| crystal | symmetry | theory | average volume per atom [Å³/atom] | expt. |
|---|---|---|---|---|
| ilmenite-type MgTiO$_{3}$ | - | r2SCAN | 10 | volume = 10.25 Å³/atom (diffraction) |
| YGaF$_{6}$ | Fm$\bar{3}$m | SevenNet-l3i5 (machine-learned potential) | 17 | - |
| Pd2Te3 | R-3m | r2SCAN | 24 | - |
| CuGaOS | P2$_{1}$/c | r2SCAN | 17 | - |